tetragonal Ca₂La₄Ge₂ON (#139) by GGA-PBEsol => elastic constant C33 128.2 GPa, elastic constant C44 42.73 GPa, Poisson's ratio (Hill) 0.258, longitudinal sound velocity v_l (polycrystalline) 4.730 km s⁻¹, transverse sound velocity v_t of the polycrystalline aggregate 2.702 km s⁻¹, elastic-constant Debye temperature T_D 314.1 K
KNaMgZnP2 (Pmm2) by GGA-PBEsol => maximum zone-centre vibrational frequency of the computational cell 345.7 1/cm, E_mix (ref. KNaMg₂P₂ and KNaZn₂P₂, both P4mm) -3.812 meV atom⁻¹
orthorhombic LaInO3 (Pnma) by r²SCAN => average volume per atom 14.1 Å³ per atom; vs observed: volume = 13.97 Å³/atom (295 K, diffraction)
tetragonal W₂Ag₂CuAl₃ (#99) by r²SCAN => average volume per atom 15.1 Å³ per atom
trigonal Zn₆S₃Se₂Te (#157) by PET-OMat-S (machine-learned potential) => elastic constant C44 22.57 GPa, Poisson's ratio (Hill) 0.299, longitudinal sound velocity v_l (polycrystalline) 4.463 km s⁻¹, transverse sound velocity v_t of the polycrystalline aggregate 2.391 km s⁻¹, elastic-constant Debye temperature T_D 280.2 K
cubic MgZr₃As (#221) by MS2 (remark: doubtful: it includes the strain energy of another functional's geometry) => heat of formation -0.10 eV atom⁻¹
NiTiAl2 (P3m1) by HSE12+SOC => average volume per atom 14.5 Å³ per atom
monoclinic Fr₂Ga₂Bi₂O (#12) by r2SCAN+D3(BJ) => average volume per atom 32.8 Å³ per atom
Al2SSe2 (I41md) by HSE => computed band gap E_g 3.60 eV
tetragonal TiRuAl₆ (#123) by r²SCAN => computed band gap E_g 0.00 eV
rhombohedral potassium azide (KN₃) (#166) by DFT-LDA => average volume per atom 18.3 Å³ per atom; vs observed: KN3 (I4/mcm): volume = 16.62 Å³/atom (diffraction)
rhombohedral Mg₄HgS₅ (#160) by mTASK => hole eff. mass (directional harmonic avg.) 0.580 m0
trigonal Sn₂GeSe₃ (#156) by SOGGA11 (remark: doubtful: differences from other cells or methods may come from unequal k-meshes, smearings or other settings; without LO-TO splitting) => highest-frequency Γ mode without LO–TO splitting 187 1/cm
orthorhombic La₂PtSn₃ (#44) by HISS => near-Fermi-level density of states (DOS, window half-width ≈ 0.2 eV) 0.414 states/eV per atom
anti-ThCr2Si2-type La₂BiO₂, biaxial ε_∥ = -0.8%, (001) plane by r²SCAN => lattice parameter along the a axis 4.045 angstrom, lattice constant c 14.33 angstrom, ρ 7.345 g/cm^3, average nearest-neighbor distance ⟨d_NN⟩ 2.635 angstrom, minimum first-shell distance around La 2.367 angstrom, maximum distance from La to its first-shell neighbors 2.367 angstrom; vs observed: unstrained La2BiO2 (I4/mmm): a = 4.084 Å (powder)
rhombohedral Ca₂Pd₃Si (#166), biaxially strained by +2% in the (112̄0) plane, cell otherwise fixed by optPBE-vdW => near-Fermi-level density of states (DOS, window half-width ≈ 0.2 eV) 0.318 states/eV per atom, E_strain 9.749 meV atom⁻¹, average in-plane normal stress (+ tensile, − compressive) 3.999 GPa
rhombohedral Bi₂CrInO₆ (#146) by r2SCAN+rVV10 => heat of formation -1.74 eV atom⁻¹
ScIr3C (Pm-3m) by DFT-LDA => average volume per atom 13.4 Å³ per atom
tetragonal BaAg₂P₂ (#139), constrained to the BaCu₂P₂ lattice by GGA-PBEsol => near-Fermi-level density of states (DOS, window half-width ≈ 0.2 eV) 0.462 states/eV per atom
rhombohedral Ce₂TeH₄ (#166) by MACE-MPA-0 (machine-learned potential) => elastic constant C44 37.39 GPa, Poisson's ratio (Hill) 0.194, longitudinal sound velocity v_l (polycrystalline) 4.312 km s⁻¹, transverse sound velocity v_t of the polycrystalline aggregate 2.656 km s⁻¹, elastic-constant Debye temperature T_D 351.2 K
Rb2YScSe4 (P2/m), +1.2% uniaxial strain along [001] by HSE => computed band gap E_g 2.51 eV
C54 titanium disilicide, -2.4% [100] uniaxial strain by HSE => average volume per atom 13.6 Å³ per atom; vs observed: unstrained TiSi2 (Fddd): volume = 14.14 Å³/atom (diffraction)
orthorhombic In₂GaAl₂As₅ (#44) by r²SCAN => average volume per atom 25.0 Å³ per atom
tetragonal hafnium oxide (HfO₂) (#137), uniaxial strain ∥ [110]: +2%, transverse dimensions constant by HSE => computed smallest direct gap 6.254 eV; vs observed: unstrained HfO2 (monoclinic, P21/c): smallest direct gap = 5.61 eV (powder, 300 K, diffuse reflectance)